When Ir (Fm-3m) is measured, the volume is 14.15 Å³/atom (diffraction). With SevenNet-l3i5 (machine-learned potential), we obtain for Ir in Im3̄m a mean atomic volume of 14.5 Å^3/atom.
Calculations on AlB₄N₃Sb₂ in Cm with DFT-PBEsol yield a density of states N(E) averaged over approximately EF ± 0.2 eV of 0.237 states/eV per atom.
Calculations on CsCl-type FeRh (biaxially strained by -4.5% in the (001) plane) with PET-OMat-S (machine-learned potential) yield a ΔE vs. the undeformed cell of 12.88 meV atom⁻¹ and an average in-plane stress (σxx + σyy)/2 (tensile > 0) of -2.800 GPa.
In the lab, BP (zinc blende, F-43m) shows a band gap of 2.0 eV. With r2SCAN+rVV10, we obtain for BP in P-6m2 a computed E_gap of 0.83 eV.
As measured, unstrained ZnTe (F-43m) has a band gap of 2.3 eV (300 K). With GW (G₀W₀@PBEsol), we obtain for ZnTe in F-43m (+3% biaxial strain in the (001) plane, other dimensions held) a computed E_gap of 1.82 eV.
Calculations on LuYIn2 in Fm-3m with LDA (VWN) yield a density of states N(E) averaged over approximately EF ± 0.2 eV of 0.623 states/eV per atom and a mean carrier speed at the Fermi energy of 4.438 10⁵ m/s.
Calculations on LuAlO₃ in P6₃/mmc (biaxially strained by -1% in the (101̄0) plane) with PET-OMAD-S (machine-learned potential) yield a mean atomic volume of 11.2 Å^3/atom.
Calculations on HfPdSi₄ in Amm2 (under an applied pressure of 4 GPa) with DFT-PBE yield a unit-cell parameter a of 3.566 Å, a unit-cell parameter b of 3.977 Å, a c lattice constant of 12.77 Å, a density of 7.287 g/cc, an avg. NN distance rNN of 2.563 Å and a mean Pd-site bond distance (CN = 10) of 2.713 Å.
With rev-vdW-DF2, we obtain for PbGe2SnTe5 in P3m1 (P3m1 order with 10% unlike pairs) a formation energy from the elements of -0.15 eV per atom.
With PET-MAD-S 1.6 (machine-learned potential), we obtain for an isolated sheet of GeSe₂ (remark: without LO-TO splitting) a top zone-centre optical mode of 302 cm-1.
Calculations on an isolated sheet of W₂Se₃Te with WC yield a computed direct band gap of 1.403 eV.
Calculations on PdIn in Pm3̄m (uniaxially strained by -0.5% along [001]) with PET-MAD-S 1.6 (machine-learned potential) (remark: without LO-TO splitting) yield a top zone-centre optical mode of 133 cm-1.
Calculations on WTi3Si3Ge in Pm (+2.4% biaxial strain in the (001) plane, other dimensions held) with RPBE+SOC yield a density of states N(E) averaged over approximately EF ± 0.2 eV of 0.595 states/eV per atom.
Calculations on a sheet of WMoSe4 with PET-OMat-S (machine-learned potential) yield an in-plane ⟨Y2D⟩ of 96.98 N/m.
Calculations on MgZn₂O₃ in Cmc2₁ (uniaxially strained by -0.8% along [010]) with DFT-PBE yield a maximum first-shell bond length around magnesium of 1.995 Å and a mean lateral strain ε_lat of 0.273 %.
With rVV10, we obtain for hexagonal GeSb₄Te₇ in P3̄m1 ((0001) in-plane biaxial strain of +2%, no out-of-plane cell relaxation) an avg. NN distance rNN of 3.103 Å, a minimum first-shell coordination distance d_min of Sb of 3.083 Å and a maximum first-shell bond length around antimony of 3.283 Å.
With DFT-PBE, we obtain for CoNi₃Al₄ in R3 (cell parameters taken from CoNi₃Si₄) an avg. NN distance rNN of 2.348 Å and a mean Al-site bond distance (CN = 13) of 2.578 Å.
Calculations on BaSnO₂Se in P4/mmm with PBE+D3(BJ) yield a formation energy from the elements of -1.54 eV per atom.
With DFT-PBE, we obtain for TiTaRu₂ in P4/mmm (uniaxially strained by +2% along [001]) a density of states N(E) averaged over approximately EF ± 0.2 eV of 0.827 states/eV per atom, a mean carrier speed at the Fermi energy of 3.285 10⁵ m/s, a ΔE vs. the undeformed cell of 2.054 meV atom⁻¹ and a uniaxial stress σ (positive in tension) of 2.742 GPa.
Calculations on NaMnOF₃ in P2₁ with PBE+U yield a highest spin moment of any atom of 3.170 Bohr magnetons.
Calculations on an isolated sheet of Bi₃SbTe₆ with DFT (LDA) yield an EA of 4.59 eV.
With rSCAN, we obtain for A15 V₃Ga a mean atomic volume of 13.5 Å^3/atom.
With DFT-HSE06, we obtain for W₂MoSi₆ in C222 (biaxially strained by +1% in the (001) plane) a computed E_gap of 0.30 eV.
As measured, CdCr2S4 (Fd-3m) has a volume of 19.05 Å³/atom (diffraction). Calculations on spinel CdCr2S4 in Fd-3m (no spin) with DFT-PBEsol yield a mean atomic volume of 17.5 Å^3/atom.
With PET-MAD-S 1.6 (machine-learned potential), we obtain for Cu₃Bi in Fm3̄m (remark: doubtful: the cell is unstable against strain in DFT) a C11 of 92.13 GPa, a C12 of 108.2 GPa and a C44 of -29.46 GPa.
Calculations on Al3P2As in Imm2 with DFT-PBEsol yield a computed direct band gap of 1.443 eV.
As measured, MgZnO2 (alloy, P63mc) has a band gap of 4.5 eV (film). With PBE0@PBE, we obtain for MgZnO₂ in R3̄m a computed direct band gap of 5.566 eV.
Calculations on Ti3Co3GeSi2 in P-6 (+2.4% uniaxial strain along [1-100]) with DFT-PBEsol yield a density of states N(E) averaged over approximately EF ± 0.2 eV of 0.834 states/eV per atom.
With DFT-r2SCAN, we obtain for Sc₃BPb in Pm3̄m (+4.5% shear, axes [110] and [001]) an avg. NN distance rNN of 2.519 Å, a minimum first-shell coordination distance d_min of B of 2.336 Å and a maximum first-shell bond length around boron of 2.336 Å.
With DFT-PBEsol, we obtain for GeSi₄ in R3m (uniaxially strained by +3% along [0001]) a unit-cell parameter a of 3.854 Å, a c lattice constant of 48.83 Å, a density of 2.934 g/cc, an avg. NN distance rNN of 2.378 Å, a minimum first-shell coordination distance d_min of Si of 2.371 Å and a maximum first-shell bond length around silicon of 2.447 Å.
Calculations on BaFeInF7 in C2/c with PBE+U yield a net spin moment of 0.40 Bohr magnetons per atom.
Calculations on GaAl₂N₃ in Cm (Cm-type order, 39% pairs of dissimilar atoms) with revPBE+D3 (remark: doubtful: it includes the strain energy of another functional's geometry) yield a formation energy from the elements of -1.03 eV per atom.